Calculated properties

We ran r2SCAN on FePd<sub>3</sub> (Imm2) and found that its magnetic moment per atom is 1.07 μ_B/atom. Measurements on FePd3 (Pm-3m) find a net moment of 1.1 μB/atom (reduced to 0 K, by magnetic induction measurements).

When KHgSbBr6 (P312) is calculated with r2SCAN+rVV10, the energy separation ΔE to the next valence band is 0.49 eV.

We ran r2SCAN on BaLaMg2In2 (P-3m1) and found that its calculated VBM–CBM gap is 0.00 eV.

When W<sub>2</sub>MoMn<sub>3</sub>B<sub>4</sub> (Amm2) is calculated with r2SCAN, the electronic density of states at the Fermi level N(E<sub>F</sub>) is 0.30 per eV per atom.

When Li<sub>4</sub>Y<sub>3</sub>VO<sub>8</sub> (C2) is calculated with r2SCAN+U, the electric field gradient V<sub>zz</sub> at V is 7.51 ×10²¹ V/m², the EFG asymmetry (V) is 0.60, the modulus of the vanadium nuclear quadrupole coupling e²Qq/h is 9.45 MHz and the maximum vanadium nuclear quadrupole resonance (NQR) frequency is 1.95 MHz.

When Ba<sub>2</sub>Zn<sub>4</sub>InGa<sub>3</sub> (P-4m2) is calculated with r2SCAN, the calculated VBM–CBM gap is 0.00 eV.

We ran HSE06 on NaLiCa<sub>2</sub>F<sub>6</sub> (R3) and found that its calculated VBM–CBM gap is 9.19 eV.

When SnGe3Br8 (R-3m) is calculated with r2SCAN+rVV10 shifted to the HSE06 gap, the refractive index extrapolated to infinite wavelength is 2.39, the ε<sub>inf</sub> is 5.72, the refractive index at 589 nm is 2.55, the long-wavelength refractive-index anisotropy is 0.089, the Δn(589 nm) is 0.105 and the Abbe's number is 11.

We ran HSE06 on SeF (P1) and found that its calculated minimum vertical gap between the valence and conduction bands is 2.57 eV and its calculated E<sub>gap</sub> with SO coupling is 2.24 eV.

We ran r2SCAN+rVV10 on Nb<sub>2</sub>PdTe<sub>6</sub> (C2/m) and found that its bare intraband plasma frequency ħω_p is 1.94 eV, its minimum principal-axis bare plasma energy ħω_p,min is 0.70 eV, its lowest volume plasmon energy E<sub>p</sub> is 17.89 eV, its fraction of incident sunlight absorbed by an opaque specimen is 56 %, its visible light transmittance of a 10 nm film is 31 % and its width of the photon-energy range with hyperbolic dispersion is 0.05 eV.

We ran r2SCAN on BaCoP (P21/c) and found that its cell volume per atom is 23.6 Å3/atom.

When PdV4Te8 (R-3m) is calculated with r2SCAN+rVV10, the formation energy is -0.39 eV atom⁻¹.